First-principles data

MgMnSe<sub>2</sub> (space group P-4m2, #115), at 3 GPa by PBEsol → volume 24.0 Å^3/atom
K<sub>2</sub>LiScBr<sub>6</sub> (space group I4/m, #87) by WC → volume 28.8 Å^3/atom
rhombohedral silver bismuth selenide (space group R-3m, #166) by MACE-MPA-0 (machine-learned potential) → volume 25.3 Å^3/atom; vs measured: volume = 24.77 Å³/atom (diffraction)
Ta<sub>2</sub>Nb<sub>2</sub>Ru<sub>5</sub> (space group Immm, #71) by HSE06 → volume 15.4 Å^3/atom
MgGeP2 (space group I-42d), at 3 GPa by HSE06 → volume 21.1 Å^3/atom
Pb3Hg2S5 (space group I4/mmm) by r2SCAN → volume 24.7 Å^3/atom
Fe<sub>10</sub>CoPd (space group C2/m, #12), +1% uniaxial strain along [010] by r2SCAN → volume 12.1 Å^3/atom
KIn3P2Te2 (space group P-4m2) by PBEsol → volume 32.8 Å^3/atom